DFT results

r²SCAN run on orthorhombic TiNbMo₂ in Imm2, (010) surface, 4.5 Å film finished: work function = 4.37 eV
GGA-PBEsol run on rhombohedral PtCoO₂ in R-3m, (11-20) surface, 8.4 Å film finished: work function = 4.74 eV
GGA-PBEsol run on lacunar spinel Mo₄GaS₈ in F-43m, (001) surface, 14.5 Å film finished: work function = 5.03 eV
GGA-PBE run on orthorhombic WMoGeSi₃ in Amm2, (010) surface, 4.6 Å film finished: work function = 4.44 eV
GGA-PBEsol run on CsCl-type CoAl, (110) surface, 9.9 Å film finished: work function = 4.96 eV
GGA-PBE run on rhombohedral HfTaC₂ in R-3m, (11-20) surface, 8.0 Å film finished: work function = 3.41 eV
GGA-PBE run on alpha-MnS, (001) surface, 10.2 Å film (remark: not the ground state) finished: work function = 4.21 eV
r²SCAN run on cubic MnPtSb in F-43m, (110) surface, 11.0 Å film finished: work function = 4.65 eV
r2SCAN+D3(BJ) run on rhombohedral Sr₂N in R-3m, (11-20) surface, 9.5 Å film finished: work function = 2.18 eV
LDA run on CoCuSn2 in P-3m1, (11-20) surface, 6.0 Å film finished: work function = 4.43 eV
LDA run on orthorhombic TiTaCoAl₃ in Amm2, (010) surface, 5.6 Å film (remark: doubtful) finished: work function = 3.92 eV
GGA-PBEsol run on tetragonal LaPd₂Al₂ in P4/nmm, (100) surface, 6.6 Å film finished: work function = 3.84 eV
PW91 run on Ti2CN in P4/mmm, (110) surface, 8.5 Å film finished: work function = 3.39 eV
r²SCAN run on hexagonal ThNiIn in P-62m, (10-10) surface, 18.8 Å film finished: work function = 3.06 eV
GGA-PBEsol run on Cu3Au-type TiPt₃, (111) surface, 6.8 Å film finished: work function = 5.28 eV; vs experiment: work function 5.02 eV (single crystal, (111) face, ultraviolet photoelectron spectroscopy)
r²SCAN run on HfNb3N4 in Imm2, (100) surface, 6.0 Å film finished: work function = 3.89 eV
GGA-PBEsol run on WTe2, In substituting for W in a sheet, 14.3% In finished: work function = 4.79 eV
GGA-PBE run on Mo3WSi8 in Immm, (010) surface, 7.8 Å film finished: work function = 4.52 eV
LDA run on rhombohedral Ni₂STe in R3m, 2D sheet, 4 layers (remark: doubtful) finished: work function = 5.34 eV
GGA-PBEsol run on cubic Ti in Fm-3m, (110) surface, 8.6 Å film finished: work function = 3.37 eV; vs experiment: Ti (P63/mmc): work function 4.33 eV (clean surface in vacuum)
RPBE run on orthorhombic VIrO₄ in Cmmm, (100) surface, 12.6 Å film finished: work function = 5.76 eV
GGA-PBE run on HfRh3 in Pm-3m, (111) surface, 9.1 Å film finished: work function = 4.61 eV
r2SCAN+D4 run on monoclinic BaMg₂N₂ in P2/m, (110) surface, 10.7 Å film (remark: doubtful: the cells may differ in a second way, such as a distortion that only some of them made, so their differences needn't come from the stated change) finished: work function = 2.36 eV
GGA-PBEsol run on LaTiGe2 in Cmcm, (001) surface, 6.2 Å film finished: work function = 3.51 eV
GGA-PBE run on hexagonal WN in P-6m2, (11-20) surface, 7.2 Å film finished: work function = 4.51 eV; vs experiment: WN (phase not stated): work function 5 eV
GGA-PBEsol run on rammelsbergite (NiAs₂) in Pnnm, (100) surface, 4.7 Å film finished: work function = 4.88 eV
GGA-PBE run on rhombohedral CdAl₄ in R-3m, (10-11) surface, 5.0 Å film finished: work function = 4.02 eV
GGA-PBEsol run on tetragonal Ta₂Si in I4/mcm, (101) surface, 7.8 Å film finished: work function = 4.12 eV
GGA-PBE run on TiNbRu2, (110) film, about 9 Å thick, with Ir for the outermost Ru finished: work function = 4.40 eV
WC run on rhombohedral AgCu in R-3m, (11-20) surface, 6.9 Å film (remark: doubtful: the k-mesh, or the interpolation on it, may be too coarse) finished: work function = 4.15 eV
LDA run on monoclinic Hf₂TaS₅Se in Cm, 2D sheet, 1 layer (remark: doubtful) finished: work function = 5.38 eV
GGA-PBE run on TaS2 in R-3m, sheet, 5 layers finished: work function = 5.17 eV; vs experiment: TaS2 (P63/mmc): work function 5.6 eV